PBE+D3 predicts that CoZr2 in I4/mcm, #140 has a local spin moment on Zr of 0.00 μB and a local spin moment on Co of 0.00 μB.
LAK predicts that CsNbB2O6 in Pmn21 has an atomic volume of 14.9 Å³/atom. In the lab, it shows a volume of 14.58 Å³/atom (diffraction).